Computed values

crystal & symmetry & case & functional & result & lab value \\
\hline
PbSnO2Se & No. 123 & - & SevenNet-l3i5 (machine-learned potential) & shear modulus (Hill average) 39.49 GPa; Young's modulus (Hill average) 101.9 GPa; elastic constant C11 185.8 GPa; elastic constant C12 80.53 GPa; elastic constant C13 32.33 GPa; elastic constant C33 109.3 GPa & - \\
TaTi2SnSe8 & No. 10 & at a pressure of 2 GPa & PBE+D3(BJ) & volume 21.4 Å³/atom & - \\
B2 IrGa & - & - & DFT (PBE) & volume 14.3 Å³/atom & volume 13.55 Å³/atom (diffraction) \\
NaSn3 & No. 221 & in the NaPb3 lattice & MACE-MPA-0 (machine-learned potential) & shear modulus (Hill average) 8.77 GPa; Young's modulus (Hill average) 23.08 GPa; elastic constant C11 31.35 GPa; elastic constant C12 15.74 GPa; elastic constant C44 9.47 GPa; Poisson's ratio (Hill average) 0.316 & - \\
Rh3Si2 & P-3m1 & +2% biaxial strain in the (0001) plane, other dimensions held & r2SCAN meta-GGA & density of states within about 0.2 eV of the Fermi level 0.239 states/eV per atom; energy relative to the unstrained cell 17.48 meV/atom; mean in-plane stress, positive in tension 9.638 GPa & - \\
Rb2SnF6 & P-3 & +1.8% shear strain between [0001] and [1-100] & DFT (PBE) & energy relative to the unstrained cell 0.113 meV/atom; shear stress 0.116 GPa & - \\
VPt3 & Pm-3m & on the lattice of FePt3 & DFT (PBE) & magnetic moment 0.31 μB/atom & unstrained VPt3 (Cu3Au type, Pm-3m): saturation moment per atom 0.0253 μB (atomically ordered) \\
PtNiGeSi & No. 4 & - & PET-OMat-S (machine-learned potential) & volume 14.4 Å³/atom & - \\